Calculated properties

Cu5 Rh1 (#10) by optB88-vdW+SOC → N(E) within ~0.2 eV of E_F 0.565 states/eV per atom, maximum site-projected spin moment 0.084 μ_B, magnitude of the largest atomic orbital magnetic moment 0.015 μ_B
Ba2 Br1 Ga1 O3 (#129), at 6 GPa by DFT-r2SCAN → hole effective mass (harmonic mean over directions) 1.964 m_e
Al2 Ca1 O6 Zr1 (#155) by SevenNet-l3i5+D3(BJ) (machine-learned potential) (remark: without LO-TO splitting) → maximum zone-center phonon frequency (no LO-TO splitting) 768 cm^-1
C12H36Cl12O6S6Tc3 (#2), at 3 GPa by DD-RSH-CAM → magnetic moment per atom 0.12 Bohr magnetons per atom
WSe2 (tungsten diselenide) (#187), at 8 GPa by DD-r2SCANH → computed VBM–CBM gap 1.48 eV [measured: WSe2 (P-6m2): optical gap = 1.74 eV (film, 1 layer, 0 K, photoluminescence of the neutral exciton)]
VMnAl2 (P4/mmm) by DFT-HSE06 (remark: doubtful) → G_VRH 74.81 GPa, VRH-averaged elastic modulus E 183.3 GPa, single-crystal elastic constant C11 247.4 GPa, single-crystal elastic constant C12 40.30 GPa, single-crystal elastic constant C13 54.13 GPa, single-crystal elastic constant C33 208.3 GPa
NiNb2O6 (nickel niobate) (#136) by r2SCAN+rVV10 → average volume per atom 11.2 Å^3/atom [measured: NiNb2O6 (Pbcn): volume = 11.09 Å³/atom (diffraction)]
Al1 Ga1 In2 Se6 (#160), under uniaxial strain of +1.5% in the [11-20] direction by r2SCAN+D4 → hole effective mass (harmonic mean over directions) 0.711 m_e